First-principles data

tetragonal GaIn$_3$Sb$_4$ [I$\bar{4}$2m] by HSE06+D3 -> volume 31.8 Å³ per atom
Sr4GeSiB4O14 [P1] by r²SCAN -> volume 12.0 Å³ per atom
LiAlSiS4 [I222] by r²SCAN -> volume 22.7 Å³ per atom
Tb3PSe2 [Immm] by r²SCAN -> volume 23.7 Å³ per atom
cubic LuO$_6$PaRa$_2$ [Fm$\bar{3}$m] by PBE0 -> volume 16.9 Å³ per atom
orthorhombic NbO$_6$TaZn [Pbcn] by HSE06 -> volume 11.3 Å³ per atom
tetragonal Al$_4$GeO$_8$ [P$\bar{4}$m2] by r²SCAN -> volume 9.2 Å³ per atom
rhombohedral Ga$_3$HfIr$_2$Os$_2$ [R3m] by GGA-PBEsol -> volume 14.5 Å³ per atom
L10 FeNi by r²SCAN -> volume 11.2 Å³ per atom [experiment: volume 11.49 Å³/atom (diffraction)]
HgBeTe2 [I-42d, #122] by r2SCAN+rVV10 -> volume 27.7 Å³ per atom
monoclinic AsLiSe$_2$ [Cc] by r2SCAN+rVV10 -> volume 21.9 Å³ per atom [experiment: volume 21.74 Å³/atom (100 K, diffraction)]
rhombohedral gadolinium ferrite [R3c] by r2SCAN+U -> volume 11.7 Å³ per atom [experiment: GdFeO3 (Pnma): volume 11.50 Å³/atom (diffraction)]
tetragonal AlNiSc$_2$ [P4/mmm] by r²SCAN -> volume 17.5 Å³ per atom
Na2TlBi [Fm-3m] by r2SCAN+rVV10 -> volume 27.3 Å³ per atom
orthorhombic Ca$_2$HfO$_4$ [Pbam] by r²SCAN -> volume 13.1 Å³ per atom
Pb2ZrTiO6 [R3m] by r²SCAN -> volume 13.5 Å³ per atom
tetragonal Te$_2$Zr$_3$ [I4/mmm] by r2SCAN+D4 -> volume 26.0 Å³ per atom
trigonal Bi$_2$Ga$_3$In$_2$O$_{11}$Sn [P3m1] by r²SCAN -> volume 13.3 Å³ per atom
trigonal Ag$_4$Cs$_7$ [P$\bar{3}$m1] by r²SCAN -> volume 83.0 Å³ per atom
BaMn2Te5 [P4/nmm] by r2SCAN+rVV10 -> volume 34.4 Å³ per atom
β-indium(II) selenide by r2SCAN+rVV10 -> volume 29.6 Å³ per atom
orthorhombic Ba$_6$O$_{11}$PdTi$_2$ [Immm] by r2SCAN+rVV10 -> volume 15.8 Å³ per atom
orthorhombic CaNbO$_6$Ta [Pna2$_1$] by r²SCAN -> volume 12.4 Å³ per atom
trigonal H$_2$MgMo$_2$N$_4$ [P$\bar{3}$m1] by r2SCAN+rVV10 -> volume 8.7 Å³ per atom